Computed values

| Formula | Space group | Case | Theory | Remark | Result | experimental value |
|---|---|---|---|---|---|---|
| WPb2 | P6222 | +2% biaxial strain in the (0001) plane | PBEsol | - | near-Fermi-level density of states (DOS, window half-width ≈ 0.2 eV) 0.678 states/eV per atom; E_strain 7.474 meV per atom; average in-plane stress (tensile positive) 2.513 GPa | - |
| GeO3Zr | Pnma | - | PBEsol | - | hole effective mass (harmonic mean over directions) 1.706 m_0 | - |
| CuS | Fm-3m | - | PBEsol | - | cell volume per atom 13.8 A^3/atom | CuS (P63/mmc): volume 17.01 Å³/atom (diffraction) |
| MoSe4Sn | - | ultrathin sheet | HSE03 | doubtful: this k-mesh is coarse for a metal | work function Φ 5.32 eV | - |
| inverse perovskite AlNSc3 | - | - | PET-OMat-S (machine-learned potential) | - | Hill shear modulus 87.19 GPa; Hill Young's modulus E_H 205.9 GPa; elastic constant C11 221.9 GPa; elastic constant C12 50.13 GPa; elastic constant C44 88.06 GPa | Young's modulus 249 GPa (cubic) |
| KO6ScTi2 | P4/mmm | - | revTPSS | doubtful: it includes the strain energy of another functional's geometry | E_form -2.83 eV atom⁻¹ | - |
| B20 manganese monosilicide | P2_13 | +1% (001) biaxial strain | PBE | - | near-Fermi-level density of states (DOS, window half-width ≈ 0.2 eV) 0.610 states/eV per atom; spin polarization P close to the Fermi level -55.88 %; largest local spin magnetic moment μ_spin 1.034 Bohr magnetons; E_strain 2.874 meV per atom; average in-plane stress (tensile positive) 4.224 GPa | unstrained MnSi (B20, P213): ordered moment 0.4 μB (for Mn, approximate, low-temperature helical phase) |
| Ge9Si | I-4m2 | - | Tersoff (force field) | without LO-TO splitting | maximum zone-center phonon frequency (no LO-TO splitting) 432 1/cm | - |
| MnP-type nickel monosilicide | Pnma | +0.8% (001) biaxial strain | PET-OMat-S (machine-learned potential) | doubtful: it relaxed to a cell whose proportions differ from the given one's by over 8% | E_strain 1.178 meV per atom; average in-plane stress (tensile positive) 1.932 GPa | - |
| hafnium silicate | Cmmm | fixed TiSiO4 cell | PBEsol | without LO-TO splitting | maximum zone-center phonon frequency (no LO-TO splitting) 982 1/cm | unstrained HfSiO4 (I41/amd): highest zone-centre phonon 1018 cm⁻¹ (Raman spectroscopy) |
| Al2GaN3 | Cm | ε_[100] = +2%, uniaxial | PET-MAD-S 1.6 (machine-learned potential) | - | E_strain 4.079 meV per atom; σ (uniaxial, tension positive) 5.952 GPa | - |
| NbP2Ta | Imm2 | Imm2-ordered, unlike-pair fraction 17% | PBEsol | - | energy per atom referenced to the Imm2-ordered phase with 33% unlike pairs 0.484 meV per atom | - |
| Pb4SSe3 | I4/mmm | - | PBE | doubtful: the gap is so narrow that the bands may be inverted | electron effective mass 0.13 m_0 | - |
| HfN2Zr | P4/mmm | - | LDA | without LO-TO splitting | maximum zone-center phonon frequency (no LO-TO splitting) 539 1/cm | - |
| AlGa3As4 | P-43m | on the lattice of AlIn3As4 | PET-OMAD-S (machine-learned potential) | - | softest optical mode frequency at q = 0 (negative if unstable) 81.57 1/cm | - |
| Sc2SiZn | P4/mmm | - | r2SCAN | - | near-Fermi-level density of states (DOS, window half-width ≈ 0.2 eV) 0.609 states/eV per atom; Fermi-surface average of v_F 3.155 10⁵ m/s | - |